Calculated properties

Calculations on Ta2NiSi2 in #71 with SevenNet-0 (machine-learned potential) yield a bulk modulus of 211 GPa.

Calculations on Mn2InGa in P4/mmm with hybrid DFT (HSE06) yield a bulk modulus of 67 GPa.

With SevenNet-l3i5 (machine-learned potential), we obtain for SrSnN2O8 in #12 (remark: doubtful: the cell is unstable against strain in DFT) a bulk modulus of 75 GPa.

Calculations on Ca3Mg3Ga2 in #189 with PET-OMAD-S (machine-learned potential) yield a bulk modulus of 33 GPa.

Calculations on La2HfN in Immm with hybrid DFT (HSE06) yield a bulk modulus of 59 GPa.

With hybrid DFT (HSE06), we obtain for Cs3AuC4N4 in #161 a bulk modulus of 11 GPa.

With PET-MAD-S 1.6 (machine-learned potential), we obtain for Zr2InC in #160 a bulk modulus of 104 GPa. Experimentally, Zr2InC (211 MAX phase, hexagonal, P63/mmc) has a bulk modulus of 127 GPa (powder, high-pressure XRD in DAC).

Calculations on BaYSe2F in #123 with BEEF-vdW yield a bulk modulus of 53 GPa.